compound	symmetry	system	functional	remark	result	observed
Al2AsSb	P-4m2	neutral As vacancy, 32-atom cell	RPBE	doubtful	net spin moment of the cell 0.259 μB; largest spin moment on one atom 0.008 μB	-
(110) zinc blende ZnSe surface	-	7.9 Å film	LDA	-	electron affinity 3.94 eV	electron affinity = 4.12 eV ((110) face, photoemission ionisation energy minus band gap)
Cd2ZnS2Se	P3m1	-	PBEsol	doubtful: it includes the strain energy of another functional's geometry	energy of formation -0.60 eV/atom	-
(001) C49-TiSi2 surface	-	5.3 Å film	rVV10	doubtful: it includes the strain energy of another functional's geometry	surface energy 1.75 J/m2	-
(10-10) InScO3 surface	P63/mmc	6.0 Å film	PBE	-	ionization energy 6.03 eV	-
LiGa3	Pm-3m	(111) surface, 9.3 Å film	PET-OMat-S (machine-learned potential)	-	surface energy 0.46 J/m2	-
Au3TaS2Te2	Cmm2	Br substituting for S, under -0.8% of biaxial strain in the (010) plane (on the ordered crystal's own axes), 1 in 8	LDA	-	lattice constant a 8.106 Å; lattice constant b 8.800 Å; lattice constant c 5.881 Å; mean distance from the doped site to its 4 nearest neighbours 2.766 Å; change in volume per atom 0.541 %	-
(110) Cu surface	Fm-3m	8.8 Å film	PBE	doubtful	density of states within about 0.2 eV of the Fermi level 0.318 states/eV per atom	-
C15 HfZn2	-	Zn_Hf (q = 0) center, 24-atom cell, Hf-rich	PET-MAD-S 1.6 (machine-learned potential)	-	defect formation energy 0.87 eV	-
(010) Bi3SbSe3Te3 surface	Cm	6.3 Å film	PBE	doubtful: it includes the strain energy of another functional's geometry	surface energy 0.39 J/m2	-
CaMgF4	Cmmm	-	HSE06@PBE	-	calculated widest gap near the Fermi level 8.873 eV; calculated gap between filled and empty levels 8.873 eV	-
Zr5Al2C3	R-3m	Sn_Al center, 25% Sn	PBEsol	-	density of states within about 0.4 eV of the Fermi level 0.325 states/eV per atom	-
ilmenite CdSnO3	R-3	(0001) surface, 20.0 Å film	PBE+D3	-	ionization energy 6.50 eV	-
(010) CaSn surface	Cmcm	22.6 Å film	LDA	-	work function 2.75 eV	-
LuTaS2Se2	Pm	ultrathin sheet, 1 layer	PBE+D3(BJ)	-	cleavage energy 0.44 J/m2	-
SnZnSSe	R3m	-	HSE06@PBE	-	calculated band gap 1.37 eV	-
Ga3BP4	R3m	-	PET-OMAD-S (machine-learned potential)	-	bulk modulus 94 GPa	-
epsilon-InSe	P-6m2	sheet, 1 layer	PBE+D3(BJ)	-	energy of formation -0.41 eV/atom	-
(010) In3AlGa2P3As3 surface	Cm	12.2 Å film	PBEsol+D3	-	ionization energy 4.97 eV	-
TiGeSi2N4O2	P1	-	SevenNet-l3i5 (machine-learned potential)	-	bulk modulus 108 GPa	-
rhombohedral SbI3	R-3	sheet, 1 layer	rev-vdW-DF2	-	energy of formation -0.58 eV/atom	-
(110) Ag surface	Fm-3m	7.1 Å film	revPBE+D3(BJ)	-	work function 4.00 eV	work function = 4.52 eV (single crystal, (110) face, photoelectric)
(100) TaNbP2 surface	Imm2	6.6 Å film	PBEsol	-	mean distance to the nearest neighbour 2.448 Å; distance between the film's outermost nuclei 5.260 Å; shortest distance between two atoms 2.387 Å	-
In2AlGaS6	R3	Cd_In center (site 1 of 2), 1 in 6	PBEsol	-	lattice constant a 6.323 Å; lattice constant c 16.95 Å; mean distance from the doped site to its 6 nearest neighbours 2.644 Å; change in volume per atom -0.076 %	-
CaMgO4	P21/c	-	r²SCAN	doubtful	mean electron mass 1.73 m_e	-
1T-TiSe2	P-3m1	La_Ti center, 1 in 9	LDA	-	density of states within about 0.4 eV of the Fermi level 0.338 states/eV per atom	-
Ga5PAs4	R3m	(11-20) surface, 7.9 Å film	LDA	doubtful: it includes the strain energy of another functional's geometry	surface energy 0.82 J/m2	-
(11-20) ZnHg2S2Se surface	P3m1	8.3 Å film	PET-OMat-S (machine-learned potential)	-	surface energy 0.12 J/m2	-
(10-10) wurtzite GaAs surface	-	3.4 Å film	LDA	-	electron affinity 3.75 eV	GaAs (cubic, F-43m): electron affinity = 4.07 eV
B2 CuZr	-	-	PBEsol	-	density of states within about 0.4 eV of the Fermi level 1.106 states/eV per atom	-
BaZrO3	I4/mcm	Sc_Zr center, 1 in 6	PBE	doubtful	net spin moment of the cell 0.321 μB; largest spin moment on one atom 0.029 μB	-
SiGe	P3m1	(11-20) surface, 6.0 Å film, hydrogen-capped	rev-vdW-DF2	-	ionization energy 4.91 eV	-